Computed values

niobium, [001] axis strained uniaxially by +1.5% by r2SCAN -> mean density of states in a window of roughly ±0.2 eV centred on EF 1.484 states/eV per atom, ⟨vF⟩ 5.722 10⁵ m/s, orientationally averaged unscreened plasma frequency 9.223 eV, intraband plasma energy for polarisation parallel to the basal plane 9.272 eV, unscreened plasma frequency along c 9.124 eV, product of resistivity and electron mean free path, averaged over directions 3.979 10⁻¹⁶ Ω m² [experimental value: unstrained Nb (Im-3m): plasma energy = 7.91 eV (from infrared Drude fit, optical), plasma energy = 7.21 eV (from infrared Drude fit, optical), product of resistivity and mean free path = 3.72 10⁻¹⁶ Ω m² (the material constant of Mayadas et al.)]
SrHgIn2Ge (I4mm) by PBEsol -> lattice parameter a 4.714 angstrom, unit cell dimension c 11.68 angstrom, calculated density 7.556 g/cm3, ⟨dNN⟩ 2.888 angstrom, shortest In–neighbor distance in the first coordination shell 2.837 angstrom, distance from In to its farthest first-shell neighbor 2.885 angstrom
MgIn2O4 (Cmcm) by HSE06 -> formation energy from the elements -1.82 eV/atom
Ra2LaMoO6 (Fm-3m), -1.5% equibiaxial strain in (001), other strain components zero by SCAN+rVV10 -> calculated energy band gap 0.00 eV
NbGa (Cmcm), -0.5% biaxial strain in the (010) plane by HSE06 -> wavenumber of the lowest-lying optical phonon at the Brillouin zone centre (negative if imaginary) 88.69 cm-1
MgYAlSi2 (P3m1) by HSE03 -> mean density of states in a window of roughly ±0.2 eV centred on EF 0.136 states/eV per atom, arithmetic mean of the Voigt and Reuss shear moduli 51.25 GPa, Young's modulus (Voigt–Reuss–Hill average) 124.8 GPa, elastic stiffness coefficient c11 142.5 GPa, elastic stiffness coefficient c12 48.56 GPa, elastic stiffness coefficient c13 37.66 GPa
rhodium (I4/mmm) by HSE06 -> mean density of states in a window of roughly ±0.2 eV centred on EF 0.777 states/eV per atom, ⟨vF⟩ 9.447 10⁵ m/s
HfTi3Si2C6 (P3m1), -0.75% biaxial strain in the (0001) plane by r2SCAN-L -> E_strain 1.585 meV atom⁻¹, half-trace of the in-plane stress tensor (compression negative) -2.486 GPa
CoTi (P4/mmm), cell parameters taken from CoMn by LDA (remark: doubtful) -> mean density of states in a window of roughly ±0.4 eV centred on EF 1.576 states/eV per atom, electron spin polarization in an energy window around EF -3.98 %
KRhSe2 (R3m), +3% biaxial strain in the (0001) plane by r2SCAN -> atomic volume 23.8 Å3/atom
TaZnAl2 (I-4m2) by r2SCAN -> mean density of states in a window of roughly ±0.2 eV centred on EF 0.315 states/eV per atom, ⟨vF⟩ 6.006 10⁵ m/s
hexagonal close-packed palladium by PET-OMAD-S (machine-learned potential) -> K0 196 GPa [experimental value: Pd (fcc, Fm-3m): bulk modulus = 195 GPa (0 K)]